| Formula | Space group | System | Theory | Remark | Highest phonon wavenumber at q = 0 (without LO–TO splitting) [cm^-1] | lab value |
|---|---|---|---|---|---|---|
| S2W | - | 2D sheet, +0.8% in-plane uniaxial strain perpendicular to the shortest lattice vector | PET-OMat-S (machine-learned potential) | without LO-TO splitting | 425 | - |
| WC-type NW | - | cell parameters taken from WC | PET-OMat-S (machine-learned potential) | without LO-TO splitting | 371 | - |
| 2H-SiC | P63mc | started as wurtzite | PBEsol | without LO-TO splitting | 826 | SiC (3-layer polytype, F-43m): highest zone-centre phonon 795 cm⁻¹ (Raman) |
| NTa | Fm-3m, No. 225 | cell parameters taken from CrN | SevenNet-0 (machine-learned potential) | without LO-TO splitting | 644 | - |
| CaAl2Si2-type As2BaCd2 | P-3m1, No. 164 | - | r2SCAN | without LO-TO splitting | 163 | - |
| wurtzite AlAs | P63mc | - | CHGNet 0.3.0 (machine-learned potential) | without LO-TO splitting | 202 | AlAs (zinc blende, F-43m): highest zone-centre phonon 363 cm⁻¹ (Raman) |
| CGe3 | P-4m2, No. 115 | - | MACE-MPA-0 (machine-learned potential) | doubtful: it relaxed to a cell whose proportions differ from the given one's by over 8%; without LO-TO splitting | 478 | - |
| Al2NP | P-4m2 | - | LDA | without LO-TO splitting | 546 | - |
| Mg2Sn | Fm-3m, No. 225 | cell parameters taken from Mg2Pb | MACE-MPA-0 (machine-learned potential) | without LO-TO splitting | 186 | unstrained Mg2Sn (antifluorite, Fm-3m): highest zone-centre phonon 221 cm⁻¹ (ceramic, 300 K, Raman spectroscopy) |
| Ruddlesden-Popper O4Sr2Ti | I4/mmm, No. 139 | +1.5% biaxial strain in (100), no Poisson relaxation | PET-MAD-S 1.6+D3(BJ) (machine-learned potential) | without LO-TO splitting | 548 | unstrained O4Sr2Ti (I4/mmm): highest zone-centre phonon 578 cm⁻¹ (powder, Raman) |
| ordered WSe0.5Te1.5 | P3m1, No. 156 | under biaxial strain of +1.2% in the (0001) plane | rVV10 | without LO-TO splitting | 254 | - |
| Ge2LaPd2 | I4/mmm, No. 139 | under an applied pressure of 4 GPa | PBE | without LO-TO splitting | 235 | - |